Calculated properties

GFN1-xTB (tight binding) gives GeSiC in Ima2 (at 6 GPa) (remark: doubtful: it relaxed to a cell whose proportions differ from the given one's by over 8%) an average DOS within approximately ±0.2 eV of the Fermi level of 0.289 states/eV per atom. WC+SOC gives ZrHg2Sb (zirconium mercury antimonide) in I-4m2 (-0.8% biaxial strain in the (001) plane) an average DOS within approximately ±0.2 eV of the Fermi level of 0.525 states/eV per atom and a ⟨vF⟩ of 4.250 10⁵ m/s. vdW-DF-C09 gives PbBi2S4 (lead bismuth sulfide) in R-3m a direction-averaged hole mass mh (harmonic mean) of 0.212 m_e. r²SCAN predicts that SrCrF6 (strontium chromium fluoride) in Fm-3m has a total magnetic moment per atom of 0.25 μB/atom. BEEF-vdW gives intermetallic Hf5Au3 in P4/mmm a formation energy per atom of -0.38 eV per atom. r²SCAN gives Sr3In2SnGe (strontium indium tin germanide) in Imm2 an average DOS within approximately ±0.2 eV of the Fermi level of 0.272 states/eV per atom. PBE0 predicts that Al4Si2SeS in Aem2 has a calculated E_gap of 1.53 eV. PET-MAD-S 1.6 (machine-learned potential) gives GeCSn6 in Cmm2 a formation energy per atom of 0.52 eV per atom. N12 predicts that Ir2Pb in Pnma has an average DOS within approximately ±0.4 eV of the Fermi level of 0.690 states/eV per atom. HSE06 predicts that Mg4SSe3 in Amm2 (+2.4% biaxial strain in the (001) plane) has a cell parameter a of 4.251 Å, a b lattice parameter of 8.507 Å, a c-axis length of 11.33 Å, a crystal density of 2.968 g/cm3, an average nearest-neighbour interatomic distance of 2.526 Å and a d_min(Se–first shell) of 2.561 Å. When SiC (P63mc) is measured, the volume is 10.36 Å³/atom (6-layer polytype, diffraction). non-SCC DFTB (tight binding) predicts that 6H-SiC in P63mc (started as P63mc) has a volume of 10.5 Å³ per atom. PET-MAD-S 1.6 (machine-learned potential) predicts that HgZn4SSe4 in R3m has a volume of 23.3 Å³ per atom. rev-vdW-DF2 predicts that MgSn2O3 (magnesium tin oxide) in C2/m (-2% biaxial strain in the (001) plane) has a direction-averaged hole mass mh (harmonic mean) of 1.022 m_e, a strain-induced change in total energy of 6.675 meV/atom and an average in-plane normal stress (+ tensile, − compressive) of -2.981 GPa. PBEsol predicts that InTe2 (indium telluride) in P-3m1 has an average DOS within approximately ±0.2 eV of the Fermi level of 0.541 states/eV per atom and a ⟨vF⟩ of 8.062 10⁵ m/s. SevenNet-0 (machine-learned potential) gives BaCaBiBr (barium calcium bismuth bromide) in R-3m (on the lattice of BaCaSbBr) an elastic stiffness c44 of 14.29 GPa, a ν (Hill average) of 0.385, a polycrystalline longitudinal sound velocity of 2.954 km s⁻¹, a transverse acoustic velocity vT in polycrystalline form of 1.280 km s⁻¹ and an elastic Debye temperature θD of 126.6 K. MACE-MPA-0 (machine-learned potential) gives W3RuS4 (tungsten ruthenium sulfide) in P-1 a Hill-averaged shear modulus GH of 48.98 GPa, an E_VRH of 131.9 GPa, a ν (Hill average) of 0.347, a polycrystalline longitudinal sound velocity of 4.546 km s⁻¹, a transverse acoustic velocity vT in polycrystalline form of 2.203 km s⁻¹ and an elastic Debye temperature θD of 292.1 K. r²SCAN50 predicts that MoPF6 in R-3 has a calculated E_gap of 7.24 eV. HISS predicts that intermetallic Pd7Cd in Fm-3m (-2.4% biaxial strain in the (110) plane) has a volume of 15.1 Å³ per atom. PBEsol gives intermetallic Mo2Al3 in I4/mmm (on the lattice of Fe2Al3) an elastic stiffness c11 of 281.7 GPa, an elastic stiffness c12 of 458.1 GPa, an elastic stiffness c13 of 342.9 GPa, an elastic stiffness c33 of 366.2 GPa and an elastic stiffness c44 of 241.6 GPa. PBEsol gives intermetallic Fe2Pt2CoNi2 in C2/m (on the lattice of Fe2Pt2PdNi2) an average DOS within approximately ±0.2 eV of the Fermi level of 0.966 states/eV per atom, a spin polarization near the Fermi level of -66.57 % and a highest spin moment of any atom of 2.839 μB. r²SCAN predicts that MnAl2Ga in P63/mmc (spins parallel) has a total magnetic moment per atom of 0.43 μB/atom. PBEsol gives Nb11Mo in Immm (remark: without LO-TO splitting) a highest phonon wavenumber at q = 0 (without LO–TO splitting) of 228 cm^-1. LDA predicts that intermetallic MnFe6 in C2/m (remark: not the ground state; doubtful: it includes the strain energy of another functional's geometry) has a formation energy per atom of -0.08 eV per atom. PBEsol+SOC predicts that MnPdPtO6 (manganese palladium platinum oxide) in P-31c (spins alternating (0001) planes) has a highest spin moment of any atom of 2.746 μB and a magnitude of the largest atomic orbital magnetic moment of 0.021 μB.